First-principles data

At the PBEsol level, the (001) face of cubic MoPd12 in Im-3 (7.3 Å film) shows a density of states within about 0.2 eV of the Fermi level of 1.156 states/eV per atom.
According to PET-OMat-S (machine-learned potential), rhombohedral Ba2PtCuZn6 in R-3m has a bulk modulus of 55 GPa.
According to r²SCAN, zinc replacing aluminum in orthorhombic Ga3AlP3As in Pmm2 (1 in 4) has a lattice constant a of 3.872 Å, a lattice constant b of 3.896 Å, a lattice constant c of 11.06 Å, a mean distance from the doped site to its 4 nearest neighbours of 2.391 Å and a change in volume per atom of -0.249 %.
According to rev-vdW-DF2, In8Se7S in R3m has a volume of 29.7 Å³ per atom.
At the r²SCAN level, chlorine replacing tellurium in triclinic Sn3AsTe2 in P-1 (1 in 12) shows a density of states within about 0.4 eV of the Fermi level of 0.357 states/eV per atom.
According to r²SCAN, the (10-10) face of hexagonal LaRhSn in P-62m (6.4 Å film) has a mean distance to the nearest neighbour of 2.802 Å, a distance between the film's outermost nuclei of 5.075 Å and a shortest distance between two atoms of 2.662 Å.
According to r2SCAN+SOC, a neutral arsenic vacancy defect in hexagonal MgRh6SiAs3 in P-6m2 (33-atom cell, from the pure elements) (remark: doubtful: it includes the strain energy of another functional's geometry) has a defect formation energy of 2.43 eV.
At the PBEsol level, the (100) face of tetragonal TbNi2Si2 in I4/mmm (5.9 Å film) shows a net moment of 1.19 μB per atom.
According to BEEF-vdW, the (110) face of tetragonal Mg2Y3Ag in P4/mmm (10.4 Å film) has a computed band gap of 0.00 eV.
At the HSE06 level, the (100) surface of AgInS2 in Pna21 (3.5 Å film) shows a computed smallest direct gap of 3.129 eV. When bulk AgInS2 (Pna21) is measured, the band gap is 1.98 eV (300 K, polarized electroreflectance).
According to AM05, the (10-10) face of hexagonal FeB2 in P6_3/mmc (9.6 Å film) has a work function of 4.48 eV.
At the r²SCAN level, monoclinic K3BP2 in C2/c shows a volume of 29.0 Å³ per atom. In the lab, it shows a volume of 29.20 Å³/atom (diffraction).
According to SevenNet-l3i5 (machine-learned potential), the (110) face of cubic ZrRhZnIn in F-43m (9.1 Å film) has a surface energy of 0.72 J/m².
At the PBEsol level, rhombohedral Ti2V3Ir in R-3m shows a density of states within about 0.4 eV of the Fermi level of 0.752 states/eV per atom, a shear modulus (Hill average) of 81.87 GPa, a Young's modulus (Hill average) of 216.2 GPa, an elastic constant C11 of 284.3 GPa, an elastic constant C12 of 134.0 GPa and an elastic constant C13 of 159.9 GPa.
According to MACE-MPA-0 (machine-learned potential), tetragonal BaMnRhP2 in I-4m2 has a volume of 19.9 Å³ per atom.
According to PBEsol, a neutral vanadium vacancy defect (next to 2 C and 4 N) in triclinic Ti4V3C2N5 in P-1 (28-atom cell, from the pure elements) has a defect formation energy of 3.14 eV.